First-principles data

scheelite-type barium tungstate (I4_1/a, No. 88) by PBE0 -> highest Γ-point phonon frequency including LO-TO splitting 959 cm-1
rock salt europium(II) oxide by HSE06+D3 -> shear modulus (isotropic average) 66.0 GPa, tensile modulus (isotropic) 163 GPa, effective isotropic Poisson ratio 0.232, single-crystal elastic constant C11 216 GPa, single-crystal elastic constant C12 44.2 GPa, single-crystal elastic constant C13 44.2 GPa [measured: C11 = 190 GPa (ultrasonic velocity), C12 = 42 GPa (ultrasonic velocity)]
V2GeC (P63/mmc), on the r2SCAN structure by RPA -> bulk modulus 196 GPa [measured: bulk modulus = 165 GPa (MAX phase)]
indium(III) phosphide (InP) by HSE06 hybrid DFT -> electronic contribution to the dielectric constant 9.14 [measured: electronic permittivity = 9.61 (zincblende, from oscillator fit, infrared reflectance)]